Simulation summary

compound	space group	system	measured	method	remark	result
In2GaAlN4	Cm, no. 8	-	-	PBE+D2	-	calculated smallest direct gap 0.729 eV
tetragonal PbTiO3	-	+1% uniaxial strain along [001]	-	PET-MAD-S 1.6 (machine-learned potential)	-	energy relative to the unstrained cell 0.119 meV/atom; uniaxial stress, positive in tension 0.224 GPa
MoVP2	Imm2, no. 44	on the lattice of NbVP2	-	DFT-PBEsol	-	density of states within about 0.2 eV of the Fermi level 0.555 states/eV per atom; mean Fermi velocity 3.533 10⁵ m/s
rocksalt CaTe	Fm-3m, no. 225	-	formation enthalpy = -272.1 kJ/mol	RPBE	-	formation energy -1.63 eV per atom
LaBiFe2O6	R32	-	-	DFT-PBEsol	-	lattice constant a 5.461 Å; lattice constant c 13.01 Å; density 8.240 g/cm³; mean distance to the nearest neighbour 2.031 Å
CuReO4	Fd-3m, no. 227	-	-	DFT-PBEsol	-	formation energy -1.23 eV per atom
rocksalt CdS	Fm-3m, no. 225	+4.5% biaxial strain in the (001) plane, other dimensions held	CdS (F-43m): highest zone-centre phonon = 246 cm⁻¹ (film, 4.1 nm, 100 K, in situ resonant Raman)	MACE-MPA-0 (machine-learned potential)	without LO-TO splitting	highest zone-center phonon frequency 127 cm⁻¹
ScGa2AlO6	R3	-2.25% biaxial strain in the (0001) plane	-	DFT (LDA)	doubtful	hole mass (harmonic mean over directions) 2.001 m_e
TaFe	Cmmm, no. 65	-	-	PET-OMat-S (machine-learned potential)	-	formation energy 0.05 eV per atom
GeSnSe4	-	sheet, +0.8% biaxial strain in its plane	-	hybrid DFT (HSE06)	-	calculated smallest direct gap 1.077 eV
Ni3Zn3GaSb	Amm2	-	-	LAK	-	density of states within about 0.2 eV of the Fermi level 0.387 states/eV per atom
Ag5CuSn2	Pmm2	-	-	DFT-PBE	-	lowest optical phonon at the zone centre (negative if imaginary) 50.16 cm⁻¹